{"formula": "cubic Li3AgTe2", "sg": "Ia-3, cubic", "case": "interstitial hydrogen", "xc": "r2SCAN, against HSE06's band edges", "defect's deepest level, from the nearer band edge [eV]": 1.09, "defect's donor level, below the conduction-band bottom [eV]": 1.55, "defect's acceptor level, above the valence-band top [eV]": 1.09}
{"formula": "tetragonal FrGaF4", "sg": "P4/nmm, tetragonal", "xc": "DFT-r2SCAN", "net moment [μB/atom]": 0.00}
{"formula": "orthorhombic Zr2Ga3", "sg": "Fdd2, orthorhombic", "xc": "DFT-r2SCAN", "energy of formation [eV/atom]": -0.69}
{"formula": "monoclinic PbBiVO5", "sg": "C2/m, monoclinic", "xc": "G0W0@r2SCAN", "calculated band gap by G0W0 [eV]": 3.96}
{"formula": "B3 BeS", "case": "(110) face", "xc": "DFT-r2SCAN", "surface energy [J/m2]": 0.71}
{"formula": "tetragonal KPdPtGe2", "sg": "I4mm, tetragonal", "xc": "r2SCAN+rVV10", "net moment [μB/atom]": 0.00}
{"formula": "trigonal LuCu2ScO4", "sg": "P-3m1, trigonal", "xc": "DFT-r2SCAN", "volume [Å³/atom]": 13.6}
{"formula": "Tl recoil in GaP under −1.72% strain", "xc": "VASP (LDA)", "displacement threshold [eV]": 15.3, "least electron energy that displaces [keV]": 801, "energy of the Frenkel pair [eV]": 6.44, "pair's relaxation volume [Å³]": -5.31}
{"formula": "orthorhombic LiLaTi2O6", "sg": "Cmcm, orthorhombic", "xc": "DFT-r2SCAN", "density [g/cm³]": 4.91, "energy above competing phases [meV/atom]": 31, "cohesive energy [eV/atom]": 6.53}
{"formula": "Be-doped BAs (10^19.73 cm⁻³) grown at 800 °C with an anion share of 1", "xc": "Our DFT code (r2SCAN)", "remark": "in holes, at the solubility limit", "log10 of the doping limit per cm³": 19.29}
{"formula": "tetragonal Pt5Si2", "sg": "I4/mcm, tetragonal", "case": "compare: mixture", "xc": "RPBE against the same mixture", "energy in RPBE above the mixture of its competing phases [meV per atom]": 52}
{"formula": "Ge with 25% Si, doped with 10^19.45 cm⁻³ Ga, grown at 900 °C", "xc": "HSE (25% exact exchange in Si, 33% in Ge)", "acceptor level [eV]": 0.0202}
{"formula": "silver alloyed with 0.8% scandium and having 25 nm grains with Σ5(310) boundaries", "xc": "DFT-PBE", "segregation energy [eV]": -0.603}
{"formula": "BaZn2", "sg": "Imma", "case": "(011) surface", "xc": "RPBE", "barrier to splitting gaseous NH3 in RPBE [eV]": 0.76, "barrier to splitting adsorbed NH3 in RPBE [eV]": 1.15, "transition-state energy for splitting NH3 in RPBE [eV]": 0.76, "adsorption energy of whole NH3 in RPBE [eV]": -0.38, "energy of NH3's fragments side by side in RPBE [eV]": -0.24}
{"formula": "AlAsO4 cancrinite framework at a temperature of 310 K and a pressure of 1 bar", "case": "adsorption from 10% CF4 in N2, desorption down to 0.02 bar", "xc": "Our DFT code (rVV10)", "working capacity [mmol/g]": 0.148, "share released [%]": 17.5}
{"formula": "β-MoSi2", "xc": "DFT-r2SCAN", "net moment [μB/atom]": 0.00}
{"formula": "tetragonal YMgSi", "sg": "I4/mmm, tetragonal", "xc": "DFT-r2SCAN", "net moment [μB/atom]": 0.00}
{"formula": "rhombohedral KYS2", "sg": "R-3m, rhombohedral", "xc": "DFT-r2SCAN", "density [g/cm³]": 3.08, "energy above competing phases [meV/atom]": -211, "cohesive energy [eV/atom]": 4.91}
{"formula": "BaLaCuO4", "sg": "I4mm", "xc": "DFT-r2SCAN", "calculated least direct gap [eV]": 0.69}
{"formula": "cubic CdF2", "xc": "DFT-r2SCAN", "volume [Å³/atom]": 13.0, "measured": "volume 13.03 Å³/atom (diffraction)"}
{"formula": "monoclinic TaNb4Te3S", "sg": "Cm, monoclinic", "xc": "r2SCAN+rVV10", "volume [Å³/atom]": 20.4}
{"formula": "HfO2: monoclinic HfO2 with 3 C and 1 Ti added, and 1 Hf and 1 O removed, in charge state +2, structure 846b5d", "xc": "DFT-r2SCAN", "energy from the start [eV]": -2.99}
{"formula": "orthorhombic GdPtGe", "sg": "Pnma, orthorhombic", "xc": "DFT-r2SCAN", "largest atomic moment [μB]": 7.06, "magnetisation [T]": 0.00, "size of the spin polarisation at Fermi level [%]": 0.0, "lead of parallel spins over the best other order [meV per magnetic atom]": -7}
{"formula": "Ruddlesden–Popper antiperovskite Li7O2Br3", "xc": "DD-r2SCANH with spin-orbit coupling", "calculated band gap [eV]": 7.58}